Computed values

With HSE06@PBE, we obtain for monoclinic RbTlBr4 [No. 14] a computed energy gap of 1.68 eV.
With r2SCAN meta-GGA, we obtain for CsCl-type CoAl an average volume per atom of 11.2 Å^3/atom.
Calculations on TiTa [Cmmm] with DFT (PBEsol) yield a near-Fermi-level density of states (DOS, window half-width ≈ 0.2 eV) of 1.816 states/eV per atom and a Fermi velocity averaged over the Fermi surface of 3.474 10⁵ m/s.
With r2SCAN meta-GGA, we obtain for orthorhombic TiTaAl2 [No. 47] a near-Fermi-level density of states (DOS, window half-width ≈ 0.2 eV) of 0.543 states/eV per atom and a Fermi velocity averaged over the Fermi surface of 4.651 10⁵ m/s.
Calculations on NaGeN [P63mc] with PW91 (remark: doubtful: it includes the strain energy of another functional's geometry) yield a ΔE_f of -0.17 eV atom⁻¹.
Calculations on orthorhombic Cd3HgS2Se2 [No. 25] with PET-OMat-S (machine-learned potential) (remark: without LO-TO splitting) yield a top zone-centre optical mode of 259 cm⁻¹.
With r2SCAN meta-GGA, we obtain for trigonal WMoN2 [No. 156] (external pressure of 4 GPa) a near-Fermi-level density of states (DOS, window half-width ≈ 0.2 eV) of 0.306 states/eV per atom.
With DFT-LDA, we obtain for hexagonal TaNbTe4 [No. 187] (remark: doubtful: it includes the strain energy of another functional's geometry) a ΔE_f of -0.39 eV atom⁻¹.
With WC, we obtain for hexagonal ScCr2 [No. 194] an average volume per atom of 14.4 Å^3/atom.
With r2SCAN meta-GGA, we obtain for Ag2VNbO6 [Fm-3m] an average volume per atom of 11.5 Å^3/atom.
With DFT (PBEsol), we obtain for tetragonal PFeO3 [No. 99] (external pressure of 5 GPa) a mass density of 4.159 g/cm^3, a mean distance to the closest neighbouring atom of 1.838 angstrom and a first-shell ⟨d⟩ at the Fe site of 1.729 angstrom.
Calculations on trigonal HfZrTiN3 [No. 164] (P-3m1 chemical order, 33% hetero-pairs) with r2SCAN meta-GGA yield a near-Fermi-level density of states (DOS, window half-width ≈ 0.4 eV) of 0.325 states/eV per atom.
Calculations on Mg4SnSiO8 [F-43m] (+3% biaxial strain in the (001) plane) with DFT-LDA yield a computed minimum direct band gap of 2.693 eV.
With DFT (PBE), we obtain for MoWO5 [I4mm] a ΔE_f of -1.88 eV atom⁻¹.
Calculations on CuInO2 [P4mm] (at 2 GPa) with DFT (PBE) yield a near-Fermi-level density of states (DOS, window half-width ≈ 0.2 eV) of 0.336 states/eV per atom and a Fermi velocity averaged over the Fermi surface of 5.189 10⁵ m/s.
Calculations on Ga3SbS4 [I4/mmm] (-1.5% biaxial strain in the (001) plane) with r2SCAN meta-GGA (remark: doubtful) yield a near-Fermi-level density of states (DOS, window half-width ≈ 0.2 eV) of 0.407 states/eV per atom.
Calculations on theta-Al2O3 (+0.5% [010] uniaxial strain) with rigid-ion Morse (force field) yield an average volume per atom of 9.0 Å^3/atom. Experimentally, unstrained Al2O3 (C2/m) has a volume of 9.37 Å³/atom (diffraction).
With DFT (PBEsol), we obtain for hexagonal V2SeTe [No. 187] (remark: not the ground state) a near-Fermi-level density of states (DOS, window half-width ≈ 0.2 eV) of 0.721 states/eV per atom, a Fermi velocity averaged over the Fermi surface of 1.823 10⁵ m/s, a spin polarization near the Fermi level of 41.49 % and a largest single-site spin moment (m_max) of 1.811 Bohr magnetons.
With PBE+D3(BJ), we obtain for monoclinic HfZrI8 [No. 3] a computed energy gap of 1.75 eV.
Calculations on Sr2RuNbO6 [P4/mmm] with DFT (PBEsol) (remark: doubtful) yield a near-Fermi-level density of states (DOS, window half-width ≈ 0.2 eV) of 0.279 states/eV per atom, a spin polarization near the Fermi level of -3.38 % and a largest single-site spin moment (m_max) of 0.414 Bohr magnetons.
With AM05, we obtain for trigonal MgCd2ZnO4 [No. 156] (-1.5% biaxial strain in (11-20), no Poisson relaxation) a computed minimum direct band gap of 0.404 eV.
Calculations on Ga3AlO6 [R3] (+2% biaxial strain in the (0001) plane) with GFN1-xTB (tight binding) yield an E(ε) − E(0) of 7.459 meV per atom and an avg. in-plane stress (+ = tension) of 5.645 GPa.
With DFT (PBE), we obtain for triclinic Cs2SiTe4 [No. 2] (remark: doubtful) an orientationally averaged effective hole mass (harmonic average) of 1.058 m_0.
Calculations on monoclinic La5ScO9 [No. 8] with r2SCAN meta-GGA yield a mean Sc-site bond distance (CN = 7) of 2.526 angstrom.